Calculated properties

CrN [I4/mmm] | PET-OMat-S (machine-learned potential) | volume per atom 8.8 Å^3/atom [measured: CrN (Fm-3m): volume = 8.92 Å³/atom (diffraction)]
2H-SrNiO3, uniaxially strained by +3% along [1-100] | PET-OMat-S+D3(BJ) (machine-learned potential) | volume per atom 12.1 Å^3/atom
RuRhCo2Al4 [I4/mmm], -0.75% biaxial strain parallel to (001) | hybrid DFT (HSE06) | volume per atom 12.0 Å^3/atom
LaYCu2Ni2 [P-3m1] | PET-OMat-S (machine-learned potential) | volume per atom 18.8 Å^3/atom
BeAg2SnSe4 [I-42m] | DFT-PBEsol | volume per atom 23.8 Å^3/atom
MoBiF6 [R-3] | DFT (r2SCAN) | volume per atom 15.9 Å^3/atom
CuNCO [P21/m], +0.75% biaxial strain in the (001) plane | rev-vdW-DF2 (remark: doubtful: it relaxed to a cell whose proportions differ from the given one's by over 8%) | volume per atom 13.8 Å^3/atom
NbWMn2 [Fm-3m] | DFT-PBEsol | volume per atom 13.4 Å^3/atom
Na3InCl6 [R3], P = 4 GPa | hybrid DFT (HSE06) | volume per atom 22.5 Å^3/atom
Hf2STe3 [C2/m], +3% biaxial strain parallel to (100) | r2SCAN+D3(BJ) | volume per atom 31.4 Å^3/atom
Ti3Ru4Zn [R-3m] | DFT-PBEsol | volume per atom 13.8 Å^3/atom
AgCu2Al4 [R-3m] | HISS | volume per atom 16.8 Å^3/atom
MgCd2ZnO4 [Pmm2] | rev-vdW-DF2 | volume per atom 12.9 Å^3/atom
SrCaCu2As2 [P-3m1] | DFT (r2SCAN) | volume per atom 21.1 Å^3/atom
MnGa2Al6 [P-62m], uniaxially strained by -1% along [0001] | mBEEF | volume per atom 15.3 Å^3/atom
Hf2Ir3Ni3 [Pmmm], +1.5% biaxial strain parallel to (010) | MACE-MPA-0 (machine-learned potential) | volume per atom 14.7 Å^3/atom
CsAuC2 [P4_2/mmc] | B1WC | volume per atom 29.4 Å^3/atom
ZrNbCoSi2 [I-4m2] | SevenNet-l3i5 (machine-learned potential) | volume per atom 15.9 Å^3/atom
ZrNiAs [Cmcm], +0.8% biaxial strain parallel to (001) | r2SCAN+D3(BJ) | volume per atom 16.7 Å^3/atom
Pd7Cd [Fm-3m], -2.4% biaxial strain in the (110) plane | GFN1-xTB (tight binding) | volume per atom 15.8 Å^3/atom
Hg8S3Se4Te [P4/mmm] | PET-MAD-S 1.6 (machine-learned potential) | volume per atom 23.7 Å^3/atom
In2ZnSiO4 [C2/m] | DFT (r2SCAN) | volume per atom 12.1 Å^3/atom
HfZrTaO6 [I4mm] | DFT-PBEsol | volume per atom 10.5 Å^3/atom
Zr4C3P [R-3m] | TM | volume per atom 14.2 Å^3/atom
MoW7 [P4/mmm] | EAM (force field) | volume per atom 15.9 Å^3/atom
Hf5Fe [C2/m], uniaxially strained by +1% along [001] | MACE-MPA-0 (machine-learned potential) | volume per atom 19.9 Å^3/atom
K2HfTaO6 [P4/mmm] | MACE-MPA-0 (machine-learned potential) | volume per atom 13.8 Å^3/atom
Cu2ZnGaTe4 [I-4] | DFT-PBEsol | volume per atom 26.3 Å^3/atom
PbCd2SSe2 [Imm2] | PET-OMat-S (machine-learned potential) | volume per atom 31.9 Å^3/atom
Co3Cu2AgIn2 [R3m] | DFT-PBEsol | volume per atom 13.6 Å^3/atom
Co2Ni3Cu2Al7 [Amm2], -2% biaxial strain parallel to (010) | DFT-PBEsol | volume per atom 11.6 Å^3/atom
Ca6SnSiO2 [P4/mmm], -2.4% biaxial strain parallel to (110) | PBEsol+D3 | volume per atom 19.9 Å^3/atom